HfTi5C3 in C2/m / r2SCAN / compression modulus 190 GPa
rhombohedral O6PtSr4 in R-3c, No. 167 / r2SCAN / compression modulus 105 GPa
triclinic CsKMo3O10 in P-1, No. 2 / r2SCAN / compression modulus 22 GPa
rhombohedral Al3GaZr2 in R-3m, No. 166 / r2SCAN / compression modulus 122 GPa
cubic AlFeIrTa in F-43m, No. 216 / r2SCAN / compression modulus 226 GPa
tetragonal CLa2RuZn in P4/mmm, No. 123 / r2SCAN / compression modulus 94 GPa
Ag6Ga3Al2 in R-3m / r2SCAN / compression modulus 93 GPa
Ni3V2O8 in Cmce / r2SCAN+U / compression modulus 142 GPa; vs lab value: bulk modulus 143 GPa (powder, high-pressure X-ray diffraction to 7.6 GPa)
orthorhombic BiO8RuSc2 in Cmmm, No. 65 / r2SCAN / compression modulus 178 GPa
triclinic C20H10Cl2N2O2 in P-1, No. 2 / r2SCAN+rVV10 / compression modulus 20 GPa
orthorhombic NiPtTi2 in Pmmn, No. 59 / r2SCAN / compression modulus 177 GPa
rhombohedral Bi6O12Ta in R-3, No. 148 / r2SCAN / compression modulus 76 GPa